rVV10 predicts that sulfur on the carbon site (SC) in tetragonal C₂La (sublattice concentration 1/16) (remark: doubtful: it includes the strain energy of another functional's geometry) has a substitution energy of -0.7 eV. WC gives the (11-20) surface of ZnSiPAs (space group R3m) (7.7 Å film) a VBM depth below vacuum of 5.2 eV. DFT (PBE) predicts that a (100)-oriented surface of BiNbTe₄ (space group Pmn2₁) (3.8 Å thin film) has a VBM depth below vacuum of 5.3 eV. r2SCAN meta-GGA predicts that cubic Laves phase Rh₂Y (remark: doubtful: the average over energy may be far from the value at the Fermi level itself, and can even change the other way) has a density of states within about 0.4 eV of the Fermi energy of 0.640 states/eV per atom. DFT-LDA predicts that I substituting for Se in Cd2SeTe (space group R3m) (1 in 7) (remark: doubtful: it includes the strain energy of another functional's geometry) has a substitution energy of 0.5 eV. r²SCAN+rVV10 predicts that C₄Hf₂NbTa (space group C2/m) has a density of states within about 0.4 eV of the Fermi energy of 0.276 states/eV per atom. MACE-MPA-0+D3(BJ) (machine-learned potential) gives In₂SSe (space group P6̄m2) an elastic stiffness coefficient c44 of 9.73 GPa. PBE+D3(BJ) gives Hf₄S₁₀Zr (space group C2/m) a formation energy of -1.7 eV atom⁻¹. DFT (PBEsol) predicts that a (101̄0)-oriented surface of nickeline (AsNi) (6.2 Å thin film) has a vacuum work function of 5.0 eV. Experimentally, bulk BiSb3Te6 (alloy, R-3m) has a band gap of 0.17 eV (FTIR absorption edge). HSE06 hybrid DFT gives a 2D sheet of BiSb₃Te₆ (space group Pm) (1 ML) a calculated band gap of 1.1 eV. DFT (PBEsol) gives the (110) surface of half-Heusler NiMnSb (space group F-43m) (4.1 Å film) a vacuum work function of 4.5 eV. SevenNet-0 (machine-learned potential) predicts that a (010)-oriented surface of GeSi₃ (space group P2₁/m) (d_slab = 3.9 Å, hydrogen termination) has a surface energy γ relative to the bulk crystal and gas-phase H₂ of 0.012 J/m^2.